compound; space group; system; theory; result; experiment
ordered CeTe₀.₅S₀.₅; P4/mmm; -; GGA-PBEsol; "unit-cell edge length a 4.212 angstrom; c lattice constant 5.966 angstrom; ρ 6.901 g/cc; average nearest-neighbour interatomic distance 2.979 angstrom; shortest bond length from S to its first coordination sphere 2.979 angstrom; maximum distance from S to its first-shell neighbors 2.983 angstrom"; -
In₆P₂As₃Sb; P3m1; -; r²SCAN; "unit-cell edge length a 3.979 angstrom; c lattice constant 20.24 angstrom; ρ 6.567 g/cc; average nearest-neighbour interatomic distance 2.789 angstrom; shortest bond length from Sb to its first coordination sphere 3.085 angstrom; maximum distance from Sb to its first-shell neighbors 3.124 angstrom"; -
PbCdSSe; R3m; +1.6% (0001) biaxial strain; GGA-PBEsol; "unit-cell edge length a 4.132 angstrom; c lattice constant 19.53 angstrom; ρ 7.427 g/cc; average nearest-neighbour interatomic distance 2.825 angstrom; shortest bond length from Se to its first coordination sphere 2.842 angstrom; maximum distance from Se to its first-shell neighbors 3.017 angstrom"; -
metallic silver (Ag); C2/m; -; GGA-PBE; "unit-cell edge length a 4.113 angstrom; b 4.169 angstrom; c lattice constant 2.907 angstrom; ρ 10.08 g/cc; average nearest-neighbour interatomic distance 2.907 angstrom; lattice parameter β (conventional cell) 134.5 deg"; Ag (phase not stated): density 10.5 g/cm³ (293 K, cubic)
M'-YTaO4; P2/c; +2% uniaxial strain along [001]; GGA-PBEsol; "unit-cell edge length a 5.085 angstrom; b 5.384 angstrom; c lattice constant 5.392 angstrom; ρ 7.571 g/cc; average nearest-neighbour interatomic distance 1.984 angstrom; shortest bond length from Y to its first coordination sphere 2.297 angstrom"; YTaO4 (M' monoclinic, P2/c): a = 5.295, b = 5.46, c = 5.108 Å (300 K, P2/a setting, powder XRD, on the paper's own axes), density 7.55 g/cm³ (lightly doped phosphor)
Nb₂Zr₂HfC₂N₃; Imm2; uniaxially strained by +1.6% along [100]; GGA-PBEsol; "unit-cell edge length a 3.244 angstrom; b 4.498 angstrom; c lattice constant 15.87 angstrom; ρ 8.792 g/cc; average nearest-neighbour interatomic distance 2.231 angstrom; shortest bond length from C to its first coordination sphere 2.191 angstrom"; -
CuCdCeO₄; I4mm; -; r²SCAN; "unit-cell edge length a 3.875 angstrom; c lattice constant 11.69 angstrom; ρ 7.193 g/cc; average nearest-neighbour interatomic distance 2.119 angstrom"; -
FeSrCO₂; P4/mmm; -; GGA-PBE; "unit-cell edge length a 4.055 angstrom; c lattice constant 3.661 angstrom; ρ 5.171 g/cc; average nearest-neighbour interatomic distance 2.090 angstrom"; -
NiCo₂Fe₃; P4/mmm; -; GGA-PBE; "unit-cell edge length a 2.877 angstrom; c lattice constant 8.335 angstrom; ρ 8.282 g/cc; average nearest-neighbour interatomic distance 2.457 angstrom"; -
SnSi5C6; P3m1; -; GGA-PBEsol; "unit-cell edge length a 3.158 angstrom; c lattice constant 15.57 angstrom; ρ 4.088 g/cc; average nearest-neighbour interatomic distance 1.896 angstrom; shortest bond length from Si to its first coordination sphere 1.841 angstrom; maximum distance from Si to its first-shell neighbors 1.926 angstrom"; -
ScNbO4; Cmmm; -; r²SCAN; "unit-cell edge length a 6.665 angstrom; b 6.855 angstrom; c lattice constant 3.129 angstrom; ρ 4.689 g/cc; average nearest-neighbour interatomic distance 1.997 angstrom; shortest bond length from Nb to its first coordination sphere 1.952 angstrom"; -
Cr₂Tl₂Na₄O₇; P2/c; -; PBE+U; "unit-cell edge length a 8.406 angstrom; b 5.891 angstrom; c lattice constant 11.18 angstrom; lattice parameter β (conventional cell) 113.9 deg"; -
BaPbZr2O6; Pmm2; at 2.5 GPa; GGA-PBE; "unit-cell edge length a 4.194 angstrom; b 8.378 angstrom; c lattice constant 4.225 angstrom; ρ 6.969 g/cc; average nearest-neighbour interatomic distance 2.196 angstrom; average distance from the Ba site to its 8 nearest neighbors 2.909 angstrom"; -
HgIr₄Mn₂Ge; R3̄m; +3% (0001) biaxial strain; GGA-PBE; "unit-cell edge length a 4.510 angstrom; c lattice constant 21.18 angstrom; ρ 15.38 g/cc; average nearest-neighbour interatomic distance 2.558 angstrom; shortest bond length from Mn to its first coordination sphere 2.582 angstrom; maximum distance from Mn to its first-shell neighbors 3.191 angstrom"; -
AlB7P8; P-6m2; -; PBE+D3(BJ); "unit-cell edge length a 6.597 angstrom; c lattice constant 6.816 angstrom; ρ 2.265 g/cc; average nearest-neighbour interatomic distance 1.884 angstrom; shortest bond length from Al to its first coordination sphere 2.107 angstrom; maximum distance from Al to its first-shell neighbors 2.107 angstrom"; -
Al₂CuCo; P4/mmm; at 2.5 GPa; GGA-PBE; "unit-cell edge length a 2.872 angstrom; c lattice constant 5.960 angstrom; ρ 5.960 g/cc; average nearest-neighbour interatomic distance 2.491 angstrom; shortest bond length from Al to its first coordination sphere 2.463 angstrom; maximum distance from Al to its first-shell neighbors 3.172 angstrom"; -
ilmenite-type MnSnO3; R-3; -3% biaxial strain in the (0001) plane; GGA-PBEsol; "unit-cell edge length a 5.201 angstrom; c lattice constant 14.88 angstrom; ρ 6.334 g/cc; average nearest-neighbour interatomic distance 2.041 angstrom; shortest bond length from Mn to its first coordination sphere 2.068 angstrom; maximum distance from Mn to its first-shell neighbors 2.268 angstrom"; unstrained MnSnO3 (R-3): a = 5.359, c = 14.505 Å (diffraction)
GaNiSm₃S₇; P6₃; -; GGA-PBE; "unit-cell edge length a 9.744 angstrom; c lattice constant 6.218 angstrom"; a = 9.68 Å (powder XRD)
MoW₂Si₆; Fmmm; uniaxially strained by +0.75% along [001]; GGA-PBEsol; "unit-cell edge length a 4.523 angstrom; b 7.811 angstrom; c lattice constant 13.68 angstrom; ρ 8.686 g/cc; average nearest-neighbour interatomic distance 2.588 angstrom; shortest bond length from Mo to its first coordination sphere 2.603 angstrom"; -
MoWS₂Se₂; P3m1; -; PBE+D3(BJ); "unit-cell edge length a 3.212 angstrom; c lattice constant 24.83 angstrom; ρ 7.511 g/cc; average nearest-neighbour interatomic distance 2.458 angstrom; shortest bond length from W to its first coordination sphere 2.412 angstrom; maximum distance from W to its first-shell neighbors 2.530 angstrom"; -
CaCrF4; I4/mcm; spins ferromagnetic; GGA-PBEsol; "unit-cell edge length a 5.418 angstrom; c lattice constant 10.50 angstrom; ρ 3.623 g/cc; average nearest-neighbour interatomic distance 2.020 angstrom"; CaCrF4 (KBrF4 type, I4/mcm): a = 5.45, c = 10.62 Å
AgCuCoSn; F-43m; at 5 GPa; GGA-PBEsol; "unit-cell edge length a 6.099 angstrom; ρ 10.22 g/cc; average nearest-neighbour interatomic distance 2.641 angstrom; shortest bond length from Ag to its first coordination sphere 2.641 angstrom; maximum distance from Ag to its first-shell neighbors 2.641 angstrom; volumetric change -3.419 %"; -
WNbSe₄; C2/m; +2% (100) biaxial strain; PBE+D3(BJ); "unit-cell edge length a 25.71 angstrom; b 3.420 angstrom; c lattice constant 5.919 angstrom; ρ 7.770 g/cc; average nearest-neighbour interatomic distance 2.558 angstrom; shortest bond length from Se to its first coordination sphere 2.544 angstrom"; -
CuZr; Cm; -1% biaxial strain in the (010) plane; GGA-PBEsol; "unit-cell edge length a 6.335 angstrom; b 8.238 angstrom; c lattice constant 5.330 angstrom; ρ 7.687 g/cc; average nearest-neighbour interatomic distance 2.622 angstrom; shortest bond length from Zr to its first coordination sphere 2.692 angstrom"; unstrained CuZr (amorphous): density 7.3 g/cm³ (melt-spun metallic glass ribbon)
Al₆GdHo; P6₃/mmc; -; PBE+U; "unit-cell edge length a 6.132 angstrom; c lattice constant 9.588 angstrom"; -
monoclinic aluminum orthoniobate; C2/m; +1.5% (100) biaxial strain; GGA-PBE; "unit-cell edge length a 12.14 angstrom; b 3.853 angstrom; c lattice constant 6.640 angstrom; ρ 4.141 g/cc; average nearest-neighbour interatomic distance 1.879 angstrom; shortest bond length from Al to its first coordination sphere 1.868 angstrom"; AlNbO4 (C2/m): a = 12.156, b = 3.735, c = 6.489 Å (X-ray powder diffraction, on the paper's own axes)
Ir₅Mn₂TiC₂; P4/mbm; -; GGA-PBE; "unit-cell edge length a 9.459 angstrom; c lattice constant 2.959 angstrom"; -
ordered Sb₂Se₀.₅Te₂.₅; Cm; -; PBE+D3(BJ); "unit-cell edge length a 14.97 angstrom; b 4.196 angstrom; c lattice constant 9.654 angstrom; ρ 6.623 g/cc; average nearest-neighbour interatomic distance 2.852 angstrom; lattice parameter β (conventional cell) 95.16 deg"; -
Ni₄EuB; P6/mmm; -; PBE+U; "unit-cell edge length a 5.115 angstrom; c lattice constant 6.849 angstrom"; a = 4.989, c = 6.947 Å (298 K)
V₂CrTa₂N₅; P3m1; -; GGA-PBEsol; "unit-cell edge length a 2.815 angstrom; c lattice constant 13.51 angstrom; ρ 10.49 g/cc; average nearest-neighbour interatomic distance 2.088 angstrom; shortest bond length from N to its first coordination sphere 2.049 angstrom; maximum distance from N to its first-shell neighbors 2.188 angstrom"; -
CdCaGeP₂; P6₃mc; uniaxially strained by +1% along [112̄0]; GGA-PBEsol; "unit-cell edge length a 3.951 angstrom; c lattice constant 16.67 angstrom; ρ 4.199 g/cc; average nearest-neighbour interatomic distance 2.568 angstrom; shortest bond length from Cd to its first coordination sphere 2.509 angstrom; maximum distance from Cd to its first-shell neighbors 2.648 angstrom"; -
TaCu; C2/m; -; GGA-PBE; "unit-cell edge length a 12.56 angstrom; b 4.203 angstrom; c lattice constant 6.717 angstrom; ρ 13.06 g/cc; average nearest-neighbour interatomic distance 2.515 angstrom; lattice parameter β (conventional cell) 118.7 deg"; -